With r2SCAN, we obtain for FeCu2Zn4 (I4/mmm, #139) (remark: without LO-TO splitting) a highest phonon wavenumber at q = 0 (without LO–TO splitting) of 275 cm-1. Calculations on L12 TiPt3 (Pm-3m, #221) (at a pressure of 8 GPa) with PET-OMat-S (machine-learned potential) (remark: without LO-TO splitting) yield a highest phonon wavenumber at q = 0 (without LO–TO splitting) of 185 cm-1. Calculations on CaZrO3 (Pm-3m, #221) (cell parameters taken from CaGeO3) with PET-MAD-S 1.6 (machine-learned potential) (remark: without LO-TO splitting) yield a highest phonon wavenumber at q = 0 (without LO–TO splitting) of 1059 cm-1. With PBEsol, we obtain for VIrCo (P63/mmc, #194) (-0.75% isotropic strain within the (0001) plane) (remark: without LO-TO splitting) a highest phonon wavenumber at q = 0 (without LO–TO splitting) of 318 cm-1. With r2SCAN, we obtain for InAlGa2Sb4 (Amm2) (remark: without LO-TO splitting) a highest phonon wavenumber at q = 0 (without LO–TO splitting) of 313 cm-1. With HSE06+D3, we obtain for SiSSe (Ima2) (+1% biaxial strain in the (010) plane) (remark: without LO-TO splitting) a highest phonon wavenumber at q = 0 (without LO–TO splitting) of 597 cm-1. Calculations on MnSeF (P3m1, #156) with r²SCAN+rVV10 (remark: without LO-TO splitting) yield a highest phonon wavenumber at q = 0 (without LO–TO splitting) of 313 cm-1. Calculations on Pt3Au2 (P-3m1, #164) with PBEsol (remark: without LO-TO splitting) yield a highest phonon wavenumber at q = 0 (without LO–TO splitting) of 165 cm-1. Calculations on GeSn4S5 (R-3m, #166) with PBEsol (remark: without LO-TO splitting) yield a highest phonon wavenumber at q = 0 (without LO–TO splitting) of 233 cm-1. With PET-OMAD-S (machine-learned potential), we obtain for Cs3KPt2H4 (P-4m2, #115) (remark: without LO-TO splitting) a highest phonon wavenumber at q = 0 (without LO–TO splitting) of 1994 cm-1. Calculations on Cs2SnBrCl3I2 (Fmm2, #42) (+3% isotropic strain within the (100) plane) with r2SCAN (remark: without LO-TO splitting) yield a highest phonon wavenumber at q = 0 (without LO–TO splitting) of 274 cm-1. With SevenNet-0 (machine-learned potential), we obtain for NaYIn2I6 (R3) (remark: without LO-TO splitting) a highest phonon wavenumber at q = 0 (without LO–TO splitting) of 130 cm-1. With r2SCAN, we obtain for CaIn4Bi2 (C2/m, #12) (remark: without LO-TO splitting) a highest phonon wavenumber at q = 0 (without LO–TO splitting) of 169 cm-1. With r2SCAN, we obtain for MoSnO4 (P213, #198) (-1.5% isotropic strain within the (001) plane) (remark: without LO-TO splitting) a highest phonon wavenumber at q = 0 (without LO–TO splitting) of 932 cm-1. Measurements on MoSnO4 (P213) find a highest zone-centre phonon of 911 cm⁻¹ (nanostructure, Raman). With SevenNet-0 (machine-learned potential), we obtain for Ti3Cr2 (R-3m, #166) (cell parameters taken from Ti3Mo2) (remark: without LO-TO splitting) a highest phonon wavenumber at q = 0 (without LO–TO splitting) of 184 cm-1. Calculations on Ca3Hf2ZrO9 (Cmmm) with SevenNet-l3i5 (machine-learned potential) (remark: without LO-TO splitting) yield a highest phonon wavenumber at q = 0 (without LO–TO splitting) of 828 cm-1. Calculations on CdSiF6 (R-3, #148) (+2% isotropic strain within the (10-10) plane) with HSE06 (remark: without LO-TO splitting) yield a highest phonon wavenumber at q = 0 (without LO–TO splitting) of 707 cm-1. Calculations on H4GeNCl3 (R3) (at 2 GPa) with rVV10 (remark: without LO-TO splitting) yield a highest phonon wavenumber at q = 0 (without LO–TO splitting) of 3270 cm-1. Calculations on Fe2BiSbO8 (Immm, #71) (+2.4% axial strain along [100] at fixed cross-section) with r2SCAN (remark: without LO-TO splitting) yield a highest phonon wavenumber at q = 0 (without LO–TO splitting) of 682 cm-1. Calculations on Ga3AlAs2Sb2 (Pmm2, #25) with optPBE-vdW (remark: without LO-TO splitting) yield a highest phonon wavenumber at q = 0 (without LO–TO splitting) of 332 cm-1. Calculations on PtAgCu3 (R3m, #160) with PBEsol (remark: without LO-TO splitting) yield a highest phonon wavenumber at q = 0 (without LO–TO splitting) of 252 cm-1. With PBEsol, we obtain for As3Se2 (R-3m, #166) (remark: without LO-TO splitting) a highest phonon wavenumber at q = 0 (without LO–TO splitting) of 259 cm-1. Calculations on CaSc2In3 (P4/mmm, #123) with PET-MAD-S 1.6 (machine-learned potential) (remark: without LO-TO splitting) yield a highest phonon wavenumber at q = 0 (without LO–TO splitting) of 208 cm-1. With r2SCAN, we obtain for TeSe3O (P1, #1) (+2% isotropic strain within the (010) plane) (remark: without LO-TO splitting) a highest phonon wavenumber at q = 0 (without LO–TO splitting) of 699 cm-1. Calculations on BaSr2Zn3O6 (C2, #5) (at a pressure of 6 GPa) with PBEsol (remark: without LO-TO splitting) yield a highest phonon wavenumber at q = 0 (without LO–TO splitting) of 681 cm-1. Calculations on HfTeSe (C2/m, #12) (at a pressure of 2 GPa) with r²SCAN+D3(BJ) (remark: without LO-TO splitting) yield a highest phonon wavenumber at q = 0 (without LO–TO splitting) of 212 cm-1. With HSE06+D3, we obtain for C2HgN2S2 (C2/m, #12) (at a pressure of 2 GPa) (remark: without LO-TO splitting) a highest phonon wavenumber at q = 0 (without LO–TO splitting) of 2234 cm-1. Experiment gives C2HgN2S2 (C2/m) at ambient pressure a highest zone-centre phonon of 2112 cm⁻¹ (Raman spectroscopy). Calculations on MgCdInBi (Pmmm, #47) (ε_[001] = -1.6%, uniaxial) with HSE06 (remark: without LO-TO splitting) yield a highest phonon wavenumber at q = 0 (without LO–TO splitting) of 168 cm-1. Calculations on TaRhCoZn (I-4m2) (at 20 GPa) with MACE-MPA-0 (machine-learned potential) (remark: without LO-TO splitting) yield a highest phonon wavenumber at q = 0 (without LO–TO splitting) of 264 cm-1. Calculations on TlGaSSe (R3m, #160) with MACE-MPA-0+D3(BJ) (machine-learned potential) (remark: without LO-TO splitting) yield a highest phonon wavenumber at q = 0 (without LO–TO splitting) of 291 cm-1. With SevenNet-l3i5 (machine-learned potential), we obtain for Lu2B (R-3m, #166) (cell parameters taken from Gd2B) (remark: without LO-TO splitting) a highest phonon wavenumber at q = 0 (without LO–TO splitting) of 331 cm-1. With HSE06, we obtain for SrZnSi (P63/mmc, #194) (remark: without LO-TO splitting) a highest phonon wavenumber at q = 0 (without LO–TO splitting) of 293 cm-1.